Calculated properties

Task: estimate the DD-r²SCANH result for C6Cl4S4 (space group P2_1/c) (under uniaxial strain of -1.2% in the [001] direction).
Answer: theoretical smallest direct gap 3.202 eV

Q: What does evGW0@r²SCAN give for Ge4SeTe3 (space group Pm) (+1.6% uniaxial strain along [100], other dimensions held)?
A: The theoretical smallest direct gap is 0.455 eV.

Task: estimate the evGW@r²SCAN result for Bi2SSe2 (space group C2/m).
Answer: theoretical smallest direct gap 1.016 eV

Q: What does GW (G0W0@HSE06) give for Hf3ZrO8 (space group P-42m)?
A: The theoretical smallest direct gap is 6.647 eV.

Q: What does HSE06 give for Al3GaSe6 (space group Cm) (+3% biaxial strain in the (001) plane)?
A: The theoretical smallest direct gap is 3.075 eV, the hole mass (harmonic mean over directions) is 0.602 m_e, the energy relative to the unstrained cell is 9.255 meV/atom and the mean in-plane stress, positive in tension is 1.762 GPa.

Task: estimate the PBEsol result for cesium hexachloroniobate(V) (space group R-3m).
Answer: theoretical smallest direct gap 2.115 eV

Q: What does HSE06 give for lithium selenide (space group Pn-3m)?
A: The theoretical smallest direct gap is 3.679 eV and the hole mass (harmonic mean over directions) is 2.853 m_e.

Task: estimate the HSE06+D3 result for Mg2Ga2S5 (space group P-3m1) (+1% biaxial strain in the (0001) plane).
Answer: theoretical smallest direct gap 2.325 eV, energy relative to the unstrained cell 1.744 meV/atom and mean in-plane stress, positive in tension 1.492 GPa

In experiments on BiOF (P4/nmm), the band gap is 3.64 eV (optical gap).
Q: What does HSE06 give for bismuth oxyfluoride (space group R-3m)?
A: The theoretical smallest direct gap is 4.406 eV.

Q: What does HSE06+D3 give for O1-nickel dioxide (space group P-3m1) (under uniaxial strain of +1.5% in the [0001] direction)?
A: The theoretical smallest direct gap is 2.913 eV.

Task: estimate the HSEsol result for CuPSeTe (space group R3m).
Answer: theoretical smallest direct gap 0.294 eV

Task: estimate the HSE06 result for yttrium pyrosilicate (space group P2_1/m) (ε_biax = +1% in the (010) plane, all other strains zero).
Answer: theoretical smallest direct gap 7.096 eV

Q: What does r²SCAN0 give for KAlSiO4 (space group I-4) (-1.5% biaxial strain in the (001) plane)?
A: The theoretical smallest direct gap is 7.533 eV and the median energy of the optical transitions is 16.26 eV.

Task: estimate the HSE06 result for As2PSbSi2Zn2 (space group C2).
Answer: theoretical smallest direct gap 1.453 eV

Task: estimate the HLE16 result for orthorhombic potassium aluminate (ε_biax = +1.6% in the (001) plane, all other strains zero).
Answer: theoretical smallest direct gap 5.914 eV

Task: estimate the TPSSh result for AgCN (space group R3m) (+1% biaxial strain in the (11-20) plane, other dimensions held).
Answer: theoretical smallest direct gap 4.779 eV